Calculated properties

Within EAM (force field), TiMo [Pm-3m] is found to have a mean atomic volume of 16.4 Å^3/atom.
Within DFT-LDA, Rb2MgSnTe4 [I-42m] is found to have a mean atomic volume of 33.4 Å^3/atom.
Within r2SCAN-L, S1 Sb1 Sc4 Se1 Te1 [P2/m] is found to have a mean atomic volume of 22.0 Å^3/atom.
Within HSE06 hybrid DFT, Pb5 S4 Se1 Sn1 Te1 [Pm] is found to have a mean atomic volume of 28.7 Å^3/atom.
In the lab, LaTiO3 (Pnma) shows a volume of 12.52 Å³/atom (diffraction). orthorhombic LaTiO3 was studied in MACE-MPA-0 (machine-learned potential), where its mean atomic volume equals 12.5 Å^3/atom.
Ni7 Ti5 [P-3m1] was studied in DFT (PBEsol), where its mean atomic volume equals 12.6 Å^3/atom.
Experiment gives As1 In1 (F-43m) a volume of 27.79 Å³/atom (diffraction). As1 In1 [P4_2/mnm] was studied in DFT-LDA, where its mean atomic volume equals 28.7 Å^3/atom.
Pt1 S9 Se1 Sn4 [Cm] was studied in rVV10, where its mean atomic volume equals 23.2 Å^3/atom.
Within r2SCAN+SOC, Rh3 Si1 [I4/mcm] is found to have a mean atomic volume of 13.3 Å^3/atom.
When SrRuO3 (Pnma) is measured, the volume is 12.08 Å³/atom (diffraction). cubic perovskite SrRuO3 was studied in r2SCAN-L, where its mean atomic volume equals 12.4 Å^3/atom.
Within DFT (PBEsol), Fe2 Hf1 Ni3 [Imm2] is found to have a mean atomic volume of 12.2 Å^3/atom.
In the lab, Si1 Zr2 (I4/mcm) shows a volume of 19.29 Å³/atom (diffraction). Within DFT (PBEsol), Si1 Zr2 [I4/mmm] is found to have a mean atomic volume of 18.9 Å^3/atom.
Ba2 Na1 O6 Ru1 [Fm-3m] was studied in SevenNet-l3i5 (machine-learned potential), where its mean atomic volume equals 14.6 Å^3/atom.
Within DFT (PBEsol), In1 Pt2 Sc3 [P4/mmm] is found to have a mean atomic volume of 18.8 Å^3/atom.
Ca1 Ge1 Ta1 [P4/nmm] was studied in DFT (PBEsol), where its mean atomic volume equals 21.4 Å^3/atom.
La1 Mg1 Sn1 [P4/nmm] was studied in DFT (PBEsol), where its mean atomic volume equals 27.5 Å^3/atom.